Simulation summary

HSE06 run on SrLa3Mg4 in I4/mmm (remark: doubtful: it includes the strain energy of another functional's geometry) finished: energy relative to the P4/mmm order = -0.851 meV/atom
PBEsol run on AgFPbSe in P4/nmm, tetragonal (remark: doubtful: two programs disagree under PBEsol) finished: mean electron mass = 0.71 m_e
PBEsol run on germanium-III finished: calculated band gap = 0.40 eV
PBEsol run on zinc aluminate spinel in Fd-3m, cubic finished: volume = 9.5 Å³/atom; vs measured: volume 9.46 Å³/atom (diffraction)
r²SCAN run on Ag2ZnSiSe2Te2 in C2, -1% uniaxial strain along [100] finished: volume = 26.8 Å³/atom
BEEF-vdW run on Co₂GaV in P4/mmm, tetragonal, P4/mmm atomic arrangement with 33% mixed pairs (remark: doubtful: it includes the strain energy of another functional's geometry) finished: energy relative to the Fm-3m order = 71.03 meV/atom
vdW-DF-cx run on PtAu4 in Immm finished: volume = 17.0 Å³/atom
r²SCANh run on RbBi2NbSe6 in C2/m (remark: doubtful) finished: calculated band gap = 0.76 eV
r²SCAN+rVV10 run on Hf2TaS2Se4 in P3m1 finished: density of states within about 0.2 eV of the Fermi level = 0.289 states/eV per atom
BEEF-vdW run on LaAg5 in F-43m finished: energy of formation = -0.19 eV/atom
PET-OMat-S+D3(BJ) (machine-learned potential) run on C₁₈H₄Br₄N₄S₄ in P-1, triclinic finished: energy of formation = 0.08 eV/atom
PBEsol run on AlBPSb in Pm, -1% biaxial strain in the (001) plane finished: reflectance at 589 nm = 38.26 %, refractive index at 589 nm = 4.098, extinction coefficient at 589 nm = 0.749, refractive index at 193 nm = 1.212, extinction coefficient at 193 nm = 2.746
r²SCAN run on NiAgPd2In2 in P3m1 finished: lattice constant a = 4.492 Å, lattice constant c = 5.567 Å, density = 10.40 g/cm³, mean distance to the nearest neighbour = 2.691 Å, shortest distance from Ag to its first shell of neighbours = 2.734 Å, longest distance from Ag to its first shell of neighbours = 3.146 Å
r²SCAN+D3(BJ) run on C₁₂H₁₀Cl₂HgN₂O₄ in P-1, triclinic finished: lattice constant a = 3.757 Å, lattice constant b = 6.473 Å, lattice constant c = 14.37 Å, density = 2.522 g/cm³, mean distance to the nearest neighbour = 1.271 Å, shortest distance from N to its first shell of neighbours = 1.329 Å; vs measured: a = 3.83, b = 6.563, c = 14.583 Å (single crystal, 298 K, single-crystal X-ray diffraction, on the paper's own axes)
r²SCAN+D3(BJ)-ATM run on Ta2MoWSi2C6 in Cm, +2.4% biaxial strain in the (001) plane finished: volume = 12.6 Å³/atom
r²SCAN run on Ta4Ir5P5 in I-4, at 4 GPa finished: volume = 17.5 Å³/atom
LDA run on Au₂InZr₃ in P4/mmm, tetragonal, +2% uniaxial strain parallel to [001] (remark: doubtful) finished: energy relative to the unstrained cell = 1.195 meV/atom
PBEsol run on Gd2Ni2In in P4/mbm finished: transverse speed of sound in a polycrystal = 1.993 km/s, elastic Debye temperature = 246.8 K
SevenNet-l3i5 (machine-learned potential) run on O₂Sc₃Sn in P6₃/mmc, hexagonal finished: volume = 15.6 Å³/atom
r²SCAN0 run on CaCdCu₄O₆ in P2₁/m, monoclinic (remark: doubtful: the k-points may have missed a band edge, or a crossing of bands) finished: calculated band gap = 0.33 eV
PBEsol run on Ag₂HgSSiTe₃ in Cm, monoclinic finished: hole mass (harmonic mean over directions) = 0.144 m_e
PET-OMat-S (machine-learned potential) run on AgAuGa₄Pt₂ in Pm, monoclinic, under biaxial strain of +2% in the (010) plane finished: volume = 17.5 Å³/atom
HSE06+D3 run on zirconium(IV) sulfide in P6₃mc, hexagonal finished: volume = 23.5 Å³/atom
EAM (force field) run on Pd5Mg in P-62m finished: bulk modulus = 153 GPa
r²SCAN run on CsGdSe2 in P63/mmc, on the lattice of CsGdS2 finished: calculated band gap = 1.79 eV
PBEsol run on AuV in Pm-3m, cubic (remark: doubtful) finished: density of states within about 0.2 eV of the Fermi level = 0.967 states/eV per atom
RPA@PBEsol run on B2 GaNi in Pm-3m, cubic (remark: doubtful: it includes the strain energy of another functional's geometry) finished: energy of formation = -0.38 eV/atom; vs measured: formation enthalpy -0.4654 eV/atom (powder, 298 K, direct synthesis calorimetry)
r²SCAN run on PdSb₃Sr in I4mm, tetragonal finished: energy of formation = -0.55 eV/atom
PBEsol run on AgCuO₃P in Pc, monoclinic finished: bulk modulus = 34 GPa
HSE06 run on CdHg3S2Te2 in R3m, +1% uniaxial strain along [1-100] finished: calculated band gap = 0.00 eV
BEEF-vdW run on Au₃Pt₅ in R-3m, rhombohedral, in the Pt₅Pd₃ lattice (remark: doubtful) finished: density of states within about 0.2 eV of the Fermi level = 0.844 states/eV per atom
r²SCAN run on Ag₂LaO₄ in I4₁/a, tetragonal finished: volume = 13.8 Å³/atom